First-principles data

[rev-vdW-DF2] Cs3Bi2I6Cl3 in P-3m1, No. 164: calculated least direct gap = 1.93 eV [lab value: optical gap = 2.07 eV]
[G0W0@HSE06] Cs2HgSe2 in Pbam, No. 55, structure from r2SCAN with the rVV10 vdW correction: calculated least direct gap = 3.95 eV [lab value: band gap = 2.9 eV (powder, diffuse reflectance)]
[G0W0@r2SCAN, plus r2SCAN's shift by spin-orbit coupling] perite (PbBiO2Cl), at the r²SCAN equilibrium geometry: calculated least direct gap = 3.34 eV [lab value: optical gap = 2.45 eV (at an unstated temperature, by diffuse reflectance, on a powder)]
[revPBE] marcasite-type RuP2 in Pnnm: calculated least direct gap = 0.94 eV
[an optimally tuned hybrid with spin-orbit coupling] Ba2ZnWO6 in Fm-3m, on the r2SCAN structure: calculated least direct gap = 5.01 eV
[G0W0@r2SCAN] Pb5S2I6 in C2/m, No. 12, structure from r2SCAN with the rVV10 vdW correction: calculated least direct gap = 2.79 eV [lab value: optical gap = 2.0 eV (approximate value, reflection spectra)]
[BEEF-vdW] rocksalt LiBr: calculated least direct gap = 5.07 eV [lab value: band gap = 7.95 eV (NaCl structure)]
[PBE0] spinel CdCr2S4 in Fd-3m: calculated least direct gap = 2.81 eV
[DFT-r2SCAN] cubic Rb2TeI6: calculated least direct gap = 1.85 eV
[r2SCANh] α-Na2B4O7: calculated least direct gap = 6.20 eV
[G0W0@PBE] Ba2B6O9(OH)4 in P21, No. 4, at the r²SCAN equilibrium geometry: calculated least direct gap = 8.39 eV
[PBE0] buetschliite (K2Ca(CO3)2): calculated least direct gap = 6.95 eV
[r2SCAN+rVV10, corrected for spin-orbit coupling] Sr2ZnSn2OS6 in P-421m, No. 113: calculated least direct gap = 2.47 eV [lab value: band gap = 3.52 eV (tetragonal)]
[LAK] Rb5Li6B11O22 in C2, No. 5, at the r²SCAN equilibrium geometry: calculated least direct gap = 4.90 eV
[DFT-HSE06] MnGeP2 in I-42d: calculated least direct gap = 2.38 eV
[DFT-HSE06] zincblende InAs: calculated least direct gap = 0.35 eV [lab value: band gap = 0.36 eV (sphalerite, at Γ)]